Calculated properties

| Crystal | Space group | Case | Functional | Result | experiment |
|---|---|---|---|---|---|
| NbCrCo | Imma, No. 74 | under 6 GPa | PET-OMat-S (machine-learned potential) | volume 13 Å³ per atom | - |
| HfSn3SSe7 | P3m1 | - | HSE06+D3(BJ) | lowest optical phonon at the zone centre (negative if imaginary) 18.62 cm⁻¹ | - |
| CoB | I4_1/amd, No. 141 | - | PBEsol | volume 8 Å³ per atom | CoB (Pnma): volume = 7.86 Å³/atom (diffraction) |
| Sr2Bi3 | Immm, No. 71 | lattice parameters set to Ba2Bi3 values | PBEsol | lowest optical phonon at the zone centre (negative if imaginary) 43.79 cm⁻¹ | - |